Simulation summary

Formula, Symmetry, Case, Functional, Remark, Result, measured
NiFe, C2/m, +0.75% biaxial strain in the (001) plane, LDA, -, density of states within about 0.2 eV of the Fermi level 0.839 states/eV per atom; mean Fermi velocity 3.128 10⁵ m/s; spin polarisation near the Fermi level -62.22 %; largest spin moment on one atom 2.691 μB, "unstrained Fe0.5Ni0.5 (alloy, Fm-3m): ordered moment 2.54 μB (single crystal, for Fe, 300 K, disordered, neutron scattering)"
orthorhombic PbSiGe6, "Amm2, #38", "+1.6% [010] uniaxial strain, lateral dimensions fixed", PBEsol+D3, "doubtful: the k-mesh, or the interpolation on it, may be too coarse", density of states within about 0.2 eV of the Fermi level 0.078 states/eV per atom, -
gamma-TiCu, P4/nmm, -, PBE, -, density of states within about 0.2 eV of the Fermi level 0.624 states/eV per atom; mean Fermi velocity 3.779 10⁵ m/s, -
orthorhombic ordered Ti0.25Zr0.5Hf0.25Si, "Pmm2, #25", -, vdW-DF-cx, -, density of states within about 0.2 eV of the Fermi level 0.449 states/eV per atom, -
monoclinic ordered PtIrGe0.5Si1.5, "Pm, #6", -, PBEsol, -, density of states within about 0.2 eV of the Fermi level 0.152 states/eV per atom, -
tetragonal Co2EuSi2, "I4/mmm, #139", ε_biax = -1% in the (001) plane, PBE, doubtful, density of states within about 0.2 eV of the Fermi level 0.972 states/eV per atom; spin polarisation near the Fermi level 50.81 %, -
hexagonal ordered Cd0.5Mg0.5Te, "P-6m2, #187", -, LDA, -, density of states within about 0.2 eV of the Fermi level 0.631 states/eV per atom, -
trigonal Nb2ZrN3, "P-3m1, #164", lattice fixed to that of TiNb2N3, PBE, -, density of states within about 0.2 eV of the Fermi level 0.383 states/eV per atom, -
hexagonal AgCo3, "P-6m2, #187", -, PBEsol, -, density of states within about 0.2 eV of the Fermi level 0.981 states/eV per atom; mean Fermi velocity 2.845 10⁵ m/s; spin polarisation near the Fermi level -66.05 %; largest spin moment on one atom 1.679 μB, -
rhombohedral ordered Cu3P1.5As0.5, "R-3m, #166", -, PBEsol, doubtful, density of states within about 0.2 eV of the Fermi level 0.600 states/eV per atom, -
NiPt, P-6m2, -, r²SCAN, -, density of states within about 0.2 eV of the Fermi level 1.194 states/eV per atom; mean Fermi velocity 3.062 10⁵ m/s; spin polarisation near the Fermi level -70.28 %; largest spin moment on one atom 0.889 μB, "Ni0.5Pt0.5 (alloy, Fm-3m): ordered moment 0.28 μB (for Ni, magnetic diffuse neutron scattering)"
tetragonal Ba2SbI, "P4/mmm, #123", ε_biax = +1.6% in the (001) plane, r²SCAN, doubtful, density of states within about 0.2 eV of the Fermi level 0.089 states/eV per atom, -